DFT results

vdW-DF3-opt2 gives TlSbSeS [P2$_1$/m] an enthalpy of formation of -0.34 eV atom⁻¹. DFT (r2SCAN) predicts that CuMgO2 [C2] has a maximum on-site magnetic moment of 0.61 μ_B, a spontaneous magnetization of 0.00 T and an energy advantage of parallel spin alignment over the best alternative arrangement of -52.3 meV per magnetic atom. DFT (r2SCAN) predicts that a (20$\bar{2}$1)-oriented ZnMn$_3$Nb$_3$Si$_2$ surface [P$\bar{6}$2m] has a work function φ of 4.29 eV. hybrid DFT (HSE06) gives SiB$_2$O$_5$ [Ama2] a calculated band gap of 7.71 eV. DFT (r2SCAN) gives MgRu5 [Pm] an enthalpy of formation of 0.03 eV atom⁻¹. r2SCAN+U gives Ba3Ni2O5 [Pmma] a calculated density of 5.92 g/cm³ and an energy relative to the most stable decomposition products of 54 meV per atom. r2SCAN+rVV10 gives MnHoPS [Cmc2$_1$] (remark: 4f moments left out) a net spin moment of 0.00 μB per atom. r2SCAN+rVV10 predicts that BeCd$_2$HgTe$_4$ [Pmc2$_1$] has a net spin moment of 0.00 μB per atom. hybrid DFT (HSE06) predicts that CuBS$_2$ [Pna2$_1$] has a calculated min. direct gap of 3.50 eV. When CuBS2 (I-42d) is measured, the optical gap is 3.61 eV (at an unstated temperature, by diffuse reflectance, on a powder). DFT (r2SCAN) predicts that Li2CaCrC2H2 [Cmcm] has a maximum on-site magnetic moment of 1.14 μ_B, a spontaneous magnetization of 0.01 T, a modulus of the electron spin polarization P(E$_F$) of 2 % and an energy advantage of parallel spin alignment over the best alternative arrangement of -25.3 meV per magnetic atom. r2SCAN+rVV10 predicts that In$_3$Lu$_2$P$_5$ [Cmc2$_1$] has a volume of 26.8 A^3/atom. DFT (r2SCAN) predicts that TlBiSnO6 [P312] has a net spin moment of 0.00 μB per atom. r2SCAN+U gives RuFeCaO$_4$ [Pmc2$_1$] (remark: the magnetic order is undecided) a maximum on-site magnetic moment of 3.95 μ_B, a spontaneous magnetization of 0.05 T, a modulus of the electron spin polarization P(E$_F$) of 29 % and an energy advantage of parallel spin alignment over the best alternative arrangement of -47 meV per magnetic atom. DFT (r2SCAN) gives Cu$_2$Sr$_3$O$_4$ [C2/m] an enthalpy of formation of -2.09 eV atom⁻¹. DFT (r2SCAN) gives Ta$_5$LaN$_4$ [Pca2$_1$] an enthalpy of formation of -1.12 eV atom⁻¹. PBEsol+DMFT at 600 K with a fixed double counting gives Al$_8$Fe$_4$La [P1] (double counting: fixed, kelvin: 600) a magnetic-ion character at the poorer band edge in DMFT, set to 0 if gapless or if a wide band determines the gap of 0.00 %.